Simulation summary

Formula, Symmetry, System, Theory, V/N [Å³ per atom], lab value
Fe₄Pt₄Ni, "I4/mmm, #139", -, EAM (force field), 12.5, -
Be₃CdS₄, "P4̄3m, #215", -, PET-OMat-S (machine-learned potential), 17.1, -
FeCuGe, "Cmcm, #63", -, PBEsol, 12.1, -
CoPd₄Ni₂Cu, "P4mm, #99", +1% equibiaxial strain in (001), EAM (force field), 13.3, -
Mg2Co2CuO5, Amm2, -, PET-OMat-S (machine-learned potential), 10.7, -
BaCu₂SnS₄, "I222, #23", at 2 GPa, HSE06, 23.0, -
Mg₂C₃, "Pnnm, #58", at 12 GPa, HSE06, 11.3, -
Sc₆NiPt₃Cu₆, "P6̄, #174", at 3 GPa, r2SCAN, 16.3, -
ordered In₀.₇₅Al₀.₂₅P₀.₅Sb₀.₅, "P3m1, #156", -, LAK, 30.2, -
2H-TaS₂, -, -, optB88-vdW, 19.7, volume 19.18 Å³/atom (diffraction)
Ba2SrIn3Si3H3, R3, -, r2SCAN, 22.8, -
AuCuFe2O4, P-6m2, +1.2% biaxial strain in the (0001) plane, PET-OMat-S (machine-learned potential), 12.5, -
HfGeN₂O, "Cc, #9", -1.5% equibiaxial strain in (001), r2SCAN, 16.7, -
C₁₄H₁₆Sb₂S₆, "P1̄, #2", at 4 GPa, r2SCAN+D3(BJ), 10.3, -
CsMgIrCl₆, "P312, #149", -, SCAN+rVV10, 29.3, -
SrCaAsN, Cmcm, -, r2SCAN, 21.8, -